Calculated properties

- Ti2MoSn [P42/mmc, #131]: TM D(E) averaged from about 0.4 eV below to about 0.4 eV above EF 1.270 states/eV per atom
- InAs4Al2N7 [R3m, #160]: MS1 D(E) averaged from about 0.4 eV below to about 0.4 eV above EF 0.194 states/eV per atom
- ZrCrNi4Te6 [Pm, #6]: r2SCAN+rVV10 (remark: doubtful) D(E) averaged from about 0.4 eV below to about 0.4 eV above EF 0.685 states/eV per atom, electron spin polarization in an energy window around EF 21.99 %, largest local magnetic moment (spin contribution) 3.175 μB
- ZrVN2 [P3m1, #156], under biaxial strain of +1% in the (0001) plane: GGA-PBEsol D(E) averaged from about 0.4 eV below to about 0.4 eV above EF 0.647 states/eV per atom, ΔE vs. the undeformed cell 2.706 meV atom⁻¹, direction-averaged in-plane stress σip (positive for tension) 2.740 GPa
- HfCo6Ge6 [P6/mmm, #191], under biaxial strain of -0.8% in the (10-10) plane: r2SCAN+rVV10 D(E) averaged from about 0.4 eV below to about 0.4 eV above EF 0.556 states/eV per atom
- Al6Te7Se [Pm]: rev-vdW-DF2 D(E) averaged from about 0.4 eV below to about 0.4 eV above EF 0.206 states/eV per atom
- Co6HfTaTiSi6 [Fmm2, #42]: r²SCAN D(E) averaged from about 0.4 eV below to about 0.4 eV above EF 0.484 states/eV per atom
- P [Pa-3], at 3 GPa: HSE06+D3(BJ) (remark: doubtful) D(E) averaged from about 0.4 eV below to about 0.4 eV above EF 0.236 states/eV per atom
- IrCu11 [P-62m], +3% biaxial strain in the (11-20) plane, other dimensions held: LDA D(E) averaged from about 0.4 eV below to about 0.4 eV above EF 0.435 states/eV per atom
- Pd4NiAuIn6 [I4/mmm, #139]: AM05 D(E) averaged from about 0.4 eV below to about 0.4 eV above EF 0.330 states/eV per atom
- ZnV2O4 [I41/amd], at 6 GPa: GGA-PBEsol D(E) averaged from about 0.4 eV below to about 0.4 eV above EF 0.595 states/eV per atom, largest local magnetic moment (spin contribution) 1.498 μB; vs lab value: ZnV2O4 (I41/amd) at ambient pressure: ordered moment 0.65 μB (for V, 1.8 K, neutron powder diffraction)
- Sr2PtAuGa12 [I4/mmm, #139], under biaxial strain of +1% in the (100) plane: LDA D(E) averaged from about 0.4 eV below to about 0.4 eV above EF 0.294 states/eV per atom
- MgCr2Pd9 [I4/mmm, #139]: GGA-PBEsol (remark: not the ground state) D(E) averaged from about 0.4 eV below to about 0.4 eV above EF 1.161 states/eV per atom, electron spin polarization in an energy window around EF 37.05 %, largest local magnetic moment (spin contribution) 2.746 μB
- Nb7Ni6 [R-3m, #166], ε = +2% along [1-100], all other strain components zero: r²SCAN D(E) averaged from about 0.4 eV below to about 0.4 eV above EF 1.019 states/eV per atom, ΔE vs. the undeformed cell 5.396 meV atom⁻¹, uniaxial stress (tension positive) 6.507 GPa
- LuB12 [Fm-3m], on the lattice of NpB12: r²SCAN D(E) averaged from about 0.4 eV below to about 0.4 eV above EF 0.070 states/eV per atom
- FeCo10Ni [Pmm2]: HSE (remark: doubtful: the cell isn't fully relaxed) D(E) averaged from about 0.4 eV below to about 0.4 eV above EF 0.287 states/eV per atom, electron spin polarization in an energy window around EF -21.65 %, largest local magnetic moment (spin contribution) 3.308 μB